Simulation summary

According to PBEsol, antifluorite sodium selenide (uniaxially strained by +1.5% along [001]) has a volumetric mass density of 2.653 g/cm3, a mean distance to the closest neighbouring atom of 2.940 Å, a shortest Na–neighbor distance in the first coordination shell of 2.940 Å, a maximum first-shell bond length around sodium of 2.940 Å and a mean transverse strain ε_trans of -0.363 %. When unstrained Na2Se (Fm-3m) is measured, the density is 2.625 g/cm³ (283 K). According to GW (G0W0 from PBE), zinc-blende CdSe [F-43m] has a computed energy gap of 1.28 eV. When CdSe (F-43m) is measured, the band gap is 1.67 eV (zincblende). According to PBEsol, CMoNNb [No. 156] has a volumetric mass density of 8.535 g/cm3, a mean distance to the closest neighbouring atom of 2.179 Å, a lattice parameter a of 2.914 Å, a unit cell dimension c of 5.684 Å and an average Mo-site bond length (6 nearest neighbors) of 2.162 Å. According to PBEsol, rutile germanium dioxide [No. 136] has an elastic stiffness c33 of 534.1 GPa, an elastic stiffness c44 of 142.0 GPa, a maximum phonon frequency at Γ (simulation cell) of 817.3 cm-1, a ν (Hill average) of 0.258, a polycrystalline longitudinal sound velocity of 8.134 km/s and a polycrystalline shear wave velocity of 4.646 km/s. Experimentally, it has a C33 of 599.4 GPa (rutile structure, 298 K), a C44 of 161.5 GPa (single crystal, ultrasonics), a Poisson's ratio of 0.26 (tetragonal, isotropic average), a longitudinal speed of sound of 8.56 km/s (rutile, 293 K, Hill average of single-crystal elastic constants, ultrasonic pulse) and a transverse speed of sound of 4.902 km/s (rutile, 293 K, Hill average of single-crystal elastic constants, ultrasonic pulse). According to PET-OMAD-S (machine-learned potential), potassium hydride [No. 225] has a V/N of 22.0 Å³ per atom. When it is measured, the volume is 23.15 Å³/atom (diffraction). At the PET-MAD-S 1.6 (machine-learned potential) level, wurtzite gallium nitride ((0001) plane strained biaxially by -2.25%, remaining dimensions unchanged) shows a ΔE vs. the undeformed cell of 17.91 meV per atom and a mean in-plane stress σ_∥ (positive = tensile) of -11.77 GPa. According to LDA, RhRu₃ [No. 187] has a mean density of states in a window of roughly ±0.2 eV centred on E_F of 0.839 states/eV per atom and a mean magnitude of the group velocity on the Fermi surface of 5.440 10⁵ m/s. At the PBEsol level, Ti2AlCu [P4mm] shows a bulk modulus B of 128 GPa. At the PBE level, W3Ag [Pm-3m] shows a mean density of states in a window of roughly ±0.2 eV centred on E_F of 0.573 states/eV per atom and a mean magnitude of the group velocity on the Fermi surface of 6.106 10⁵ m/s. According to optB88-vdW, NiAs-type IrSn has a computed energy gap of 0.00 eV. According to HSE06@PBE, sinoite (disilicon dinitride oxide) (at 12 gigapascals) has a computed energy gap of 7.13 eV. At the PBEsol level, AlN₂Sc [No. 115] (ε_biax = +1.5% in the (100) plane) (remark: without LO-TO splitting) shows a highest phonon wavenumber at q = 0 (without LO–TO splitting) of 643 cm-1. According to r²SCAN, antiperovskite Ti3InC [Pm-3m] has a V/N of 15.2 Å³ per atom. At the PBE level, NiAs-type scandium monotelluride (uniaxially strained by -1.2% along [0001]) shows a V/N of 25.7 Å³ per atom. According to LDA, aluminum diboride [No. 191] has a mean density of states in a window of roughly ±0.4 eV centred on E_F of 0.127 states/eV per atom. At the LAK level, GaN₂Y [No. 115] (ε_biax = +1.5% in the (110) plane) shows a V/N of 15.2 Å³ per atom. At the PBEsol level, GeHf₂ [No. 140] shows an enthalpy of formation of -0.72 eV/atom. According to PBEsol, Li2MgAg3 [P-3m1] has a bulk modulus B of 57 GPa. According to PBEsol, galena (lead sulfide) has a lattice parameter a of 5.902 Å, a volumetric mass density of 7.731 g/cm3, a mean distance to the closest neighbouring atom of 2.951 Å and a mean separation ⟨d⟩ between lead and its 6 closest neighbors of 2.951 Å. Measurements on it find a = 5.91 Å (cubic) and a density of 7.58 g/cm³ (galena, 298 K, approximate). According to PBEsol on HSE06 bands+SOC, Al₂InN₄Sc [No. 166] has an electron mobility averaged over all directions at room temperature of 212.0 cm²/(V s), a μ_e,ab (300 K) of 227.6 cm²/(V s), a c-axis electron mobility at room temperature of 180.7 cm²/(V s), a one-third of the trace of the hole mobility tensor at room temperature of 99.24 cm²/(V s), a basal-plane μ_p at room temperature of 48.31 cm²/(V s) and a hole mobility along the c axis at room temperature of 201.1 cm²/(V s). At the GW (G0W0 from PBE) level, β-magnesium silicide shows a computed lowest direct bandgap of 2.449 eV. Experiment gives it a smallest direct gap of 2.17 eV. According to PBEsol, hexagonal molybdenum phosphide (at 8 gigapascals) has a relative change in volume ΔV/V_0 of -3.143 %. At the LDA level, zircon-type lutetium orthovanadate [No. 141] shows a V/N of 12.2 Å³ per atom. As measured, it has a volume of 12.80 Å³/atom (298 K, diffraction). At the PBEsol level, Si2P2O [Cmc21] shows a V/N of 18.0 Å³ per atom. According to PBEsol, AgCuSb₂ [No. 164] has an electron-phonon resistivity at 300 K of 15.5 μΩ-cm. At the PBEsol level, cubic gallium phosphide (ε_biax = +0.8% in the (001) plane) shows a V/N of 20.2 Å³ per atom. Experimentally, unstrained GaP (F-43m) has a volume of 20.24 Å³/atom (diffraction). According to PET-OMAD-S (machine-learned potential), ilmenite-type magnesium metagermanate [No. 148] (at 8 gigapascals) has a bulk modulus B of 210 GPa. As measured, MgGeO3 (ilmenite, R-3) at ambient pressure has a bulk modulus of 195 GPa (diamond-anvil powder XRD). According to vdW-DF2, InN₂Sc [No. 166] has an elastic stiffness c33 of 294.9 GPa, an elastic stiffness c44 of 55.57 GPa, a ν (Hill average) of 0.269, a polycrystalline longitudinal sound velocity of 6.519 km/s, a polycrystalline shear wave velocity of 3.664 km/s and an elastic-constant Debye temperature T_D of 513.6 K. At the PBE level, zinc-blende GaAs [F-43m] (-3% biaxial strain in the (001) plane, other dimensions held) shows a ΔE vs. the undeformed cell of 20.34 meV per atom and a mean in-plane stress σ_∥ (positive = tensile) of -4.885 GPa. According to PBEsol, Ca₃MgO₄ [No. 221] has a bulk modulus B of 123 GPa. At the PBEsol level, Ir3RhAl4 [Im-3m] shows a polycrystalline shear wave velocity of 3.059 km/s and an elastic-constant Debye temperature T_D of 428.9 K. According to HSE06@PBE, sphalerite-type cadmium telluride (ε_biax = +1% in the (001) plane) has a computed lowest direct bandgap of 1.370 eV. In experiments on unstrained CdTe (F-43m), the band gap is 1.45 eV (298 K).